DFT results

PET-MAD-S 1.6 (machine-learned potential) gives Ba2ZrTiO6 (P4mm) (+2% uniaxial strain along [100], other dimensions held) an energy relative to the unstrained structure of 4.879 meV/atom and an axial stress under uniaxial loading (tensile positive) of 5.497 GPa.

PET-MAD-S 1.6 (machine-learned potential) predicts that Cu6TeSe5 (P3m1) (+2% biaxial strain in the (0001) plane) has an atomic volume of 21.1 A^3/atom.

r2SCAN+rVV10 predicts that ordered Ga₂S₁.₅Te₁.₅ (C2/m) has a density of electronic states g(E) within roughly 0.2 eV on either side of the Fermi level of 0.218 states/eV per atom.

DFT-PBEsol predicts that ScNiZn₂ intermetallic (Fm3̄m) has a density of electronic states g(E) within roughly 0.2 eV on either side of the Fermi level of 0.466 states/eV per atom, an average vF of 5.057 10⁵ m/s, a Hill shear modulus of 27.83 GPa, a polycrystalline Young's modulus (Hill) of 77.35 GPa, an elastic stiffness coefficient c11 of 124.0 GPa and an elastic stiffness coefficient c12 of 113.4 GPa.

HSE06+D3(BJ)-ATM predicts that KSbO3 (R-3) (+2.25% shear strain between [0001] and [11-20]) has a calculated E_gap of 4.21 eV.

CHGNet 0.3.0 (machine-learned potential) gives iron oxide (Fe₂O₃) (R3̄c) (uniaxial [11̄00] strain of +1.5%) an atomic volume of 10.7 A^3/atom. In experiments on unstrained Fe2O3 (R-3c), the volume is 10.06 Å³/atom (diffraction).

r2SCAN+rVV10 predicts that NiMn (Amm2) (at 10 GPa) has a net spin moment of 0.00 μB/atom.

PBE+D3(BJ) predicts that wurtzite GaSb has an atomic volume of 28.8 A^3/atom.

DFT (LDA) predicts that a two-dimensional crystal of gold bromide (AuBr) (uniaxial strain εyy = +6%, y in-plane and ⊥ shortest lattice vector) has an E_vac − E_VBM of 5.28 eV.

PBE+D3(BJ) predicts that ordered In₀.₅Al₀.₅Se (Cm) (uniaxial [100] strain of -1%) has an atomic volume of 24.0 A^3/atom.

DFT-PBE gives a two-dimensional crystal of iron selenide (FeSe) (uniaxially strained by +1% along a shortest lattice vector) (remark: doubtful) an E_vac − EF of 4.39 eV.

DFT-r2SCAN predicts that manganese iron nitride (Mn₂Fe₂N) (Cmmm) (remark: doubtful: it includes the strain energy of another functional's geometry) has a formation energy of -0.09 eV per atom.